Calculated properties

Calculations on BiVF6 (space group R-3, no. 148) with PBEsol+SOC yield a magnetic moment per atom of 0.25 μB/atom.

With PBEsol+U, we obtain for DyAuPd4 (space group F-43m, no. 216) a magnetic moment per atom of 0.80 μB/atom.

With PBEsol+SOC, we obtain for Co2Pt (space group P-3m1, no. 164) a magnetic moment per atom of 1.21 μB/atom.

With GGA-PBEsol, we obtain for TaRuCoAl (space group Pmmm) a magnetic moment per atom of 0.16 μB/atom.

Calculations on CuV2O6 (copper metavanadate) (space group P-1, no. 2) (-2.4% biaxial strain in the (001) plane, other dimensions held) with GGA-PBEsol yield a magnetic moment per atom of 0.11 μB/atom.

Calculations on Pd8Mn (space group I4/mmm) with WC yield a magnetic moment per atom of 0.55 μB/atom.

With r²SCAN, we obtain for BaSrCaFeS6 (space group P4_2/mmc, no. 131) a magnetic moment per atom of 0.37 μB/atom.

With r²SCAN, we obtain for UCo2Ni2Pb (space group Imm2, no. 44) (remark: doubtful) a magnetic moment per atom of 0.28 μB/atom.

Calculations on CrFe2Ni5 (space group I4/mmm, no. 139) (-3% biaxial strain in the (001) plane) with optB86b-vdW (remark: doubtful) yield a magnetic moment per atom of 0.62 μB/atom.

With HSE06+D3(BJ), we obtain for C30H15IN9 (space group P1, no. 1) (at 4 GPa) (remark: doubtful: a missing or small moment may come from starting with too little spin, or none) a magnetic moment per atom of 0.00 μB/atom.

Calculations on Hf2CrMn (space group Fm-3m) (-3% uniaxial strain along [111]) with r²SCAN yield a magnetic moment per atom of 0.70 μB/atom.

With GGA-PBEsol, we obtain for Ag2FeSnS4 (space group Fmm2) (-2% biaxial strain in the (001) plane) a magnetic moment per atom of 0.00 μB/atom.

With HSE12s, we obtain for Cs2MnCl5Br (space group I4mm) (spins parallel) a magnetic moment per atom of 0.33 μB/atom.

Calculations on Nb2WCo5 (space group Imm2, no. 44) (on the lattice of Nb2WMo5) with r²SCAN+rVV10 yield a magnetic moment per atom of 1.20 μB/atom.

Calculations on Ca2FeMoO6 (space group P4/mmm) (on the lattice of Sr2FeMoO6) with r²SCAN (remark: doubtful) yield a magnetic moment per atom of 0.40 μB/atom. In the lab, unstrained Ca2FeMoO6 (monoclinic double perovskite, P21/c) shows a saturation moment per atom of 0.37 μB (ceramic, SQUID magnetometry).

Calculations on OsTlBr6 (space group R-3m, no. 166) (-1.5% uniaxial strain along [11-20]) with HSE yield a magnetic moment per atom of 0.00 μB/atom.

Calculations on MoMn2B4 (space group Immm, no. 71) with GGA-PBEsol yield a magnetic moment per atom of 0.48 μB/atom.

With LDA (VWN), we obtain for fcc Fe (space group Fm-3m) a magnetic moment per atom of 2.49 μB/atom. When Fe (fcc, Fm-3m) is measured, the saturation moment per atom is 2.5 μB (film, metastable fcc, epitaxial, high-spin, lattice constant 3.65 A).

Calculations on cubic strontium ferrate(IV) (spins up-up-down) with MS-B86bl yield a magnetic moment per atom of 0.25 μB/atom. In experiments on SrFeO3 (Pm-3m), the saturation moment per atom is 0.7 μB (in a saturating field, 4 K, pulsed-field magnetization along [111]).

With MS-PBEl, we obtain for BaFe2SnO6 (space group P4/mmm, no. 123) a magnetic moment per atom of 0.75 μB/atom.

Calculations on WCo5 (space group Amm2, no. 38) with r²SCAN yield a magnetic moment per atom of 1.24 μB/atom.

Calculations on CoNi8CuSn2 (space group P3m1, no. 156) with r²SCAN yield a magnetic moment per atom of 0.34 μB/atom.

With TASK, we obtain for CuMnS2 (space group P6_3/mmc, no. 194) (on the lattice of CuCoS2) a magnetic moment per atom of 1.00 μB/atom.

With GGA-PBEsol, we obtain for Ni3AuC (space group Pm-3m, no. 221) a magnetic moment per atom of 0.11 μB/atom.